HSE06@PBE gives a 2D sheet of ZrHf2S6 an ionization potential (IP) of 6.98 eV.
PW91+U gives tetragonal Ti2LaKO6(100) (#121) (10.9 Å film) (remark: doubtful: it includes the strain energy of another functional's geometry) a γ_surf of 0.98 J/m^2.
PBE predicts that a (11-20) surface slab of SnMgAs2 (about 9 Å thick (on the ordered crystal's own axes)) has an ionization potential (IP) of 5.08 eV.
PBE gives rhombohedral Ca2P(11-20) (#166) (10.4 Å film) a DOS within ~0.2 eV of E_F of 0.410 states/eV per atom.
r²SCAN gives Pb replacing Ga in a sheet of GaSe (under +2% of biaxial strain in its plane, 1 in 18) an electron affinity of 4.46 eV.
revPBE predicts that GaSb(110) (13.2 Å film) has an ionization potential (IP) of 4.40 eV. Experiment gives the (110) surface of GaSb (F-43m) an ionisation energy of 4.91 eV ((110) face).
PBE predicts that trigonal Sn3Sr2BaO9 (#164) has an enthalpy of formation of -2.17 eV/atom.
PBE gives tetragonal AlSc2N3(001) (#139) (6.5 Å film) a mean distance to the closest neighbouring atom of 2.059 angstrom, a slab thickness d between the centres of the outermost atoms of 4.149 angstrom and a minimum interatomic distance of 2.044 angstrom.
r²SCAN predicts that In replacing Cd in tetragonal ordered Cd0.5Hg0.5Te (#115) (12.5% In) has a calculated E_LUMO − E_HOMO of 0.000 eV.
PBEsol gives tetragonal NbTa2C3 (#139) an enthalpy of formation of -0.66 eV/atom.
PET-OMat-S (machine-learned potential) predicts that a 2D sheet of GaIn2Sb3Te9 (remark: doubtful: the cell and its end members may not have kept one structure) has a mixing energy relative to isostructural InSbTe3 and GaSbTe3 sheets of -0.738 meV atom⁻¹.
RPBE predicts that trigonal ordered In0.5Ga0.5N (#156) has a calculated bandgap of 0.47 eV. Measurements on In0.5Ga0.5N (alloy, wurtzite, P63mc) find a band gap of 1.75 eV (film, 295 K, optical absorption).
PBEsol gives a neutral O interstitial in rock-salt TiN (Fm-3m) (32-atom cell) a DOS within ~0.4 eV of E_F of 0.412 states/eV per atom.
PBE+D3(BJ) gives thortveitite-type Mg2As2O7(110) (15.3 Å film) an ionization potential (IP) of 7.61 eV.
PBEsol gives In replacing Hf (4-fold site) in tetragonal Hf3N4 (#141) (1 in 12) a ΔE_sub of 5.28 eV.
PBEsol gives Si substituting for N in In2AsN (P-4m2) (12.5% Si) a DOS within ~0.4 eV of E_F of 0.189 states/eV per atom.
optB88-vdW predicts that the (101) surface of NaGaSe2 (I4/mcm) (7.4 Å film) has an electron affinity of 3.43 eV.
PBEsol gives monoclinic Ti2GeNiSi2 (#5) a mean atomic volume of 13.9 Å³ per atom.
PBEsol predicts that the (100) surface of NbTi (Cmmm) (6.4 Å film) has a DOS within ~0.2 eV of E_F of 1.385 states/eV per atom.
PBE predicts that the (111) surface of L12 PtNi3 (Pm-3m) (6.2 Å film) has a calculated bandgap of 0.00 eV.
rev-vdW-DF2 gives a sheet of WMoTe4 (Cm) (2 layers) a mean distance to the closest neighbouring atom of 2.731 angstrom, a thickness between the outermost atoms of 10.71 angstrom and a mean interlayer d-spacing of 7.077 angstrom.
LDA predicts that a 2D sheet of rhombohedral GeSb2Te4 (#160) (2 layers) (remark: doubtful) has a work function of 5.38 eV.
HSE06 predicts that Sn substituting for Ga in GaAl3P2As2 (Pm) (1 in 4) (remark: doubtful) has a net magnetic moment of the simulation cell (spin only) of 0.000 μ_B and a largest atomic spin magnetic moment of 0.000 μ_B.
PBEsol predicts that a neutral Ge vacancy in orthorhombic SnTiGe2O8 (#65) (24-atom cell, from the pure elements) (remark: doubtful) has a defect formation enthalpy ΔH_f of 11.68 eV.
PBEsol+D3 predicts that Sb4Se3S3 (C2/m) has a mean atomic volume of 24.7 Å³ per atom.
PBEsol predicts that trigonal ZnHgCdSe3(11-20) (#156) (8.6 Å film) (remark: doubtful: it includes the strain energy of another functional's geometry) has a γ_surf of 0.32 J/m^2.
PBE gives hexagonal NbZrN2(11-20) (#187) (9.2 Å film) a work function of 3.79 eV.
HSE06@PBE gives monoclinic ordered Ge0.25Si0.75(001) (#10) (20.3 Å film, hydrogen-capped) a calculated bandgap of 1.21 eV.
PET-OMAD-S (machine-learned potential) gives the (11-20) surface of SnSi3C4 (R3m) (4.8 Å film) a γ_surf of 2.35 J/m^2.
HSE06@PBE gives orthorhombic AuLi3S2 (#72) a calculated bandgap of 2.60 eV.
LDA gives triclinic ordered YSc2Al0.5Ga0.5N4 (#1) a conduction-band effective mass of 0.28 mₑ.
MACE-MPA-0 (machine-learned potential) gives a neutral Ge vacancy (site 2 of 2) in ScGe2SbTe5 (P3m1) (36-atom cell, from the pure elements) (remark: doubtful: it includes the strain energy of another functional's geometry) a defect formation enthalpy ΔH_f of -0.19 eV.